Calculated properties

| formula | symmetry | system | functional | computed bandgap [eV] | measured |
|---|---|---|---|---|---|
| stishovite (silicon dioxide) | - | -1.2% uniaxial deformation along [110] | HSE06@PBE | 7.26 | unstrained SiO2 (P42/mnm): optical gap 8.75 eV (single crystal, 290 K, optical absorption threshold) |
| cubic perovskite SrNbO3 | Pm-3m | +1.2% biaxial strain in the (001) plane | GGA-PBEsol | 0.00 | - |
| orthorhombic disilicon dinitride oxide | Cmc2$_{1}$, #36 | biaxial ε$_{∥}$ = +1%, (001) plane | LDA (VWN) | 4.61 | - |
| orthorhombic ordered Hf$_{0.5}$Zr$_{0.5}$O$_{2}$ | Cmmm, #65 | shear strain of +4.5% between the [100] and [010] directions | GGA-PBEsol | 3.53 | - |
| alpha-Si3N4 | P31c | -0.5% uniaxial strain along [0001] | GFN1-xTB (tight binding) | 4.74 | unstrained Si3N4 (P31c): optical gap 5.6 eV (powder, diffuse reflectance edge) |
| tetragonal thallium monoselenide | - | - | LDA | 0.00 | band gap 0.74 eV (298 K) |
| hafnium(IV) selenide | - | two-dimensional (2D) nanosheet, both in-plane lattice constants changed by +4% | GGA-PBEsol | 0.92 | - |
| tetragonal ordered Ge$_{0.25}$Si$_{0.75}$ | P$\bar{4}$m2, #115 | biaxial ε$_{∥}$ = -1.5%, (100) plane | GW (G₀W₀@PBEsol) | 0.71 | - |
| orthorhombic TiWAl$_{6}$ | Cmmm, #65 | - | SCAN | 0.00 | - |
| rhombohedral LiInPI | R3m, #160 | external pressure of 2 GPa | GLLB-SC | 1.19 | - |
| orthorhombic Zn$_{5}$Hg$_{2}$SeTe$_{6}$ | Imm2, #44 | - | GGA-PBE | 0.25 | - |
| TaP | Fm-3m | - | HSE03 | 0.00 | TaP (I41md): band gap 0 eV (metallic, no gap) |
| PbSnO$_{2}$ | - | two-dimensional (2D) nanosheet | HSE06@PBE | 3.31 | - |
| RhCo | R-3m | - | revTPSS | 0.00 | - |
| rhombohedral lithium hexafluoroantimonate(V) | R$\bar{3}$, #148 | - | GGA-PBE | 4.91 | - |
| MgZnO2 | P3m1 | +1% biaxial strain in the (0001) plane | GGA-PBE | 1.56 | MgZnO2 (alloy, P63mc): band gap 4.5 eV (film) |
| monoclinic LuZrPtAu$_{3}$ | Cm, #8 | - | r²SCAN | 0.00 | - |
| monoclinic ordered Hf$_{0.125}$Ti$_{0.875}$Si | Pm, #6 | biaxial ε$_{∥}$ = -3%, (001) plane | rev-vdW-DF2 | 0.00 | - |
| monoclinic Ag$_{6}$STeI$_{2}$ | C2, #5 | - | PBE0@PBE | 1.95 | - |
| SnPtS$_{2}$Se$_{2}$ | - | two-dimensional (2D) nanosheet, uniaxially strained in-plane by +0.5%, normal to a shortest lattice vector | PBE0@PBE | 2.30 | - |
| trigonal ordered Sn$_{0.2}$Si$_{0.8}$C | P3m1, #156 | -3% uniaxial deformation along [1$\bar{1}$00] | HSE | 1.07 | - |
| wurtzite aluminium antimonide | - | biaxial ε$_{∥}$ = +1.2%, (0001) plane | GGA-PBE | 0.76 | unstrained AlSb (sphalerite, F-43m): band gap 1.58 eV (300 K, indirect) |
| cubic indium(III) fluoride | Pm$\bar{3}$m, #221 | - | GW (G₀W₀@PBE) | 7.58 | InF3 (R-3c): band gap 8.2 eV |
| tetragonal HfSnO$_{4}$ | I4$_{1}$/a, #88 | external pressure of 12 GPa | GGA-PBEsol | 3.43 | - |